CsTlCl₃ (cesium thallium trichloride) (Fm3̄m, No. 225), +1% uniaxial strain along [111]; HSE06@PBE; calculated band gap: 1.65 eV [experiment: unstrained CsTlCl3 (perovskite): optical gap = 2.5 eV (approximate value)]
CrTaSe₄ (P6̄m2, No. 187); LDA (VWN) (remark: doubtful); calculated band gap: 0.00 eV
Nb₃WO₈ (C2/m, No. 12), -2.25% biaxial strain in the (001) plane, other dimensions held; GGA-PBEsol; calculated band gap: 0.00 eV
MoCoSi (Amm2), +1.5% uniaxial strain along [001]; WC; calculated band gap: 0.00 eV
AuScSe₂ (P3m1, No. 156); GGA-PBE (remark: doubtful: so small a gap may close between the k-points); calculated band gap: 0.02 eV
wurtzite beryllium telluride, +1.5% uniaxial strain along [11-20], other dimensions held; HSE06@PBE; calculated band gap: 2.69 eV [experiment: unstrained BeTe (zinc blende, F-43m): band gap = 2.8 eV (300 K, indirect, optical reflection)]
AlB₃P₄ (Pmm2, No. 25); HSE06@PBE; calculated band gap: 0.81 eV
Ga₂Al₂B₃As₇ (I4̄m2, No. 119), +2.4% uniaxial strain along [100]; DFT-LDA; calculated band gap: 0.45 eV
InS (indium monosulfide) (P6₃/mmc, No. 194); PBE+D3(BJ); calculated band gap: 0.81 eV [experiment: InS (orthorhombic, Pnnm): band gap = 2.11 eV (single crystal, 10 K, optical absorption)]
AlB₂N₃ (Cm, No. 8), +2% uniaxial strain along [001], other dimensions held; HSE06@PBE; calculated band gap: 4.06 eV
HgZnSiSe2S2 (P-4), -1.5% biaxial strain in the (110) plane; PBE0; calculated band gap: 2.75 eV
PtBrCl (Cc, No. 9), +1% biaxial strain in the (010) plane; HSE06@PBE; calculated band gap: 2.00 eV